trigonal CoPdCu (P-3m1), +1.5% (0001) biaxial strain / DFT-PBEsol / magnetic moment 0.7 μB/atom
Gd3Ni6Si2 (Im-3m) / PBE+U / magnetic moment 1.9 μB/atom
Co3Al (P-3m1) / DFT-r2SCAN (remark: not the ground state) / magnetic moment 1.3 μB/atom
cubic perovskite SRO / TPSS / magnetic moment 0.4 μB/atom [experiment: SrRuO3 (orthorhombic perovskite, Pnma): saturation moment per atom = 0.32 μB (single crystal, magnetization)]
PtCoAl2 (Fm-3m) / DFT-PBEsol / magnetic moment 0.2 μB/atom
orthorhombic FeCoB (Ima2) / DFT-PBEsol / magnetic moment 1.0 μB/atom
hexagonal VSeS (P-6m2), lattice fixed to that of WSeS / optB86b-vdW / magnetic moment 0.3 μB/atom
SrCaFe2O6 (P4/mmm) / TPSS / magnetic moment 0.7 μB/atom
cubic Ba4NbV6O16 (I-43m) / DFT-r2SCAN / magnetic moment 0.4 μB/atom
CsCl-type cobalt monosilicide / PW91 / magnetic moment 0.3 μB/atom
tetragonal TiTaO4 (P-421m), -2.25% (001) biaxial strain / SCAN / magnetic moment 0.2 μB/atom
CuZr (Pm-3m) / RPBE (remark: doubtful) / magnetic moment 0.0 μB/atom
tetragonal NiFe (P4/mmm) / DFT-PBE / magnetic moment 1.5 μB/atom [experiment: Fe0.5Ni0.5 (alloy, Fm-3m): saturation moment per atom = 1.69 μB (experimental value quoted from Swartzendruber et al.)]
hexagonal Rb3FeNi2F9 (P63/mmc) / DFT-r2SCAN / magnetic moment 0.0 μB/atom
rhombohedral CrMoC2 (R-3m), -2% (0001) biaxial strain / rSCAN / magnetic moment 0.5 μB/atom
rhombohedral NaTiNBr (R3m), -1.5% (0001) biaxial strain / optB86b-vdW / magnetic moment 0.2 μB/atom